DFT results

Pd2Pt2Si (space group Cmmm), on the lattice of Ni2Pd2Si by PBEsol => density of states within about 0.2 eV of the Fermi level 0.430 states/eV per atom
orthorhombic Ga1 In2 N3 (space group Immm) by PET-MAD-S 1.6 (machine-learned potential) => formation energy 0.03 eV/atom
orthorhombic Br2 Na1 O4 P3 (space group Amm2) by MACE-MPA-0 (machine-learned potential) => formation energy -1.03 eV/atom
LaZn2GeP (space group Cmcm) by vdW-DF-cx => density of states within about 0.2 eV of the Fermi level 0.243 states/eV per atom
cubic Cd3 V1 (space group Pm3̄m) by LDA (remark: not the ground state; doubtful: the cells may be in different spin or electronic states, so their differences needn't come from the stated change) => density of states within about 0.2 eV of the Fermi level 1.188 states/eV per atom, mean Fermi velocity 2.195 10⁵ m/s, spin polarisation near the Fermi level 8.14 %, largest spin moment on one atom 1.423 μB
orthorhombic Ag1 Sc2 Zn1 (space group Pmma) by r2SCAN => calculated band gap 0.00 eV
monoclinic Mo1 O6 Sr3 (space group C2/m), 5 GPa by evGW@r²SCAN => onset of strong absorption (10 per μm) 5.154 eV, reflectance at 589 nm 11.76 %, refractive index at 589 nm 2.044, extinction coefficient at 589 nm 0.000, refractive index at 193 nm 2.070, extinction coefficient at 193 nm 1.539
monoclinic ordered Li₃Sr₂Ta₀.₅Nb₀.₅N₄ (space group C2) by HSE06 => calculated band gap 3.66 eV
orthorhombic Co1 Mo1 Ti3 V3 (space group Fmm2) by PBEsol => density of states within about 0.4 eV of the Fermi level 1.237 states/eV per atom, highest zone-centre vibration of the computed cell 332.8 cm⁻¹, energy relative to the R-3 order 6.538 meV/atom
orthorhombic As1 Ba4 I5 (space group Immm) by PET-OMAD-S (machine-learned potential) => formation energy -1.75 eV/atom
cubic Cu4 Pd1 U1 (space group F4̄3m) by r2SCAN => volume 14.1 Å³/atom
spinel cadmium aluminate, 4 GPa by PBEsol => volume 10.3 Å³/atom
CsCoS2 (space group R3m) by PBEsol (remark: without LO-TO splitting) => highest zone-center phonon frequency 342 cm-1
tetragonal In1 O1 Se2 Y1 (space group P4/nmm) by PBEsol => shear modulus (Hill average) 33.51 GPa, Young's modulus (Hill average) 87.82 GPa, elastic constant C11 136.2 GPa, elastic constant C12 53.59 GPa, elastic constant C13 50.94 GPa
orthorhombic Al1 Cu2 Ir2 Ti3 (space group Pmm2) by r2SCAN (remark: doubtful: it includes the strain energy of another functional's geometry) => formation energy -0.43 eV/atom
MgZnHfO4 (space group Cm) by r2SCAN => formation energy -2.94 eV/atom
monoclinic K₂PbCl₄ (potassium tetrachloroplumbate(II)) (space group C2/m), +0.8% isotropic strain within the (001) plane by r2SCAN => volume 31.6 Å³/atom
1T-titanium diselenide (space group P3̄m1) by vdW-DF => volume 24.5 Å³/atom; vs measured: volume = 21.60 Å³/atom (diffraction)
Fe4Cd3Ge (space group P4/mmm) by LDA => calculated band gap 0.00 eV
PbTi2SnO6 (space group Amm2) by PBEsol+U => calculated band gap 1.90 eV
monoclinic C₁₄H₁₈Ag₂Cl₄N₂ (space group C2/m), ε_biax = +3% in the (001) plane, all other strains zero by HSE06+D3 => calculated smallest direct gap 1.851 eV, energy relative to the unstrained cell 0.982 meV/atom, mean in-plane stress, positive in tension 0.662 GPa
tetragonal Pb4 S1 Sn1 Te4 (space group I4/mmm), -0.8% uniaxial deformation along [001] by LDA => volume 31.0 Å³/atom
trigonal ordered Ga₀.₅Al₀.₅As₀.₇₅Sb₀.₂₅ (space group P3m1) by GFN1-xTB (tight binding) (remark: without LO-TO splitting) => highest zone-center phonon frequency 340 cm-1
KSiO2H (space group Cmcm) by r2SCAN => calculated band gap 5.05 eV